Computed values

Compound	Symmetry	System	Theory	Result	lab value
MgAg4Cd3	R-3m	wavelength: 633, thickness: 10	DFT-PBEsol	smallest principal plasma frequency ħω_p 7.65 eV; ω$_{p}$,mid/ω$_{p}$,max (principal values) 1; optical reflectivity at a wavelength of 633 nm 73 %; −ε$_{1}$/ε$_{2}$ at 633 nm 1.04; color coordinate L* 89; CIELAB a* 1	-
perovskite calcium metaplumbate	-	-	DFT-r2SCAN	enthalpy of formation -1.95 eV atom⁻¹	-
Ba$_{3}$Ga$_{2}$N$_{4}$	Pnna, orthorhombic	-	DFT-r2SCAN	volume 18.2 Å3/atom	volume = 18.23 Å³/atom (diffraction)
Cu4SiS4	Pa-3	-	DFT-r2SCAN	enthalpy of formation -0.40 eV atom⁻¹	-
Ta$_{5}$O$_{11}$	P$\bar{4}$m2, tetragonal	-	r2SCAN+rVV10	computed E$_{g}$ 0.00 eV	-
K$_{3}$RhAs	P4/nmm, tetragonal	-	DFT-PBEsol	enthalpy of formation -0.29 eV atom⁻¹	-
LaAc$_{2}$Bi$_{3}$Te$_{2}$	I4/mmm, tetragonal	-	DFT-PBEsol	volume 34.7 Å3/atom	-
RaBaNi$_{2}$O$_{6}$	P$\bar{6}$m2, hexagonal	-	r2SCAN+U	highest zone-centre vibrational wavenumber excluding the longitudinal-optical (LO) shift 643 1/cm; differential Raman cross-section per unit volume of the most intense peak above 50 cm⁻¹ 1127.1 10⁻⁹ per cm and steradian; Raman efficiency summed over all non-longitudinal modes above 50 cm⁻¹ 3355.7 10⁻⁹ per cm and steradian; integrated intensity of the dominant Raman line normalised to the sum over all lines above 50 cm⁻¹ (LO lines excluded) 34 %	-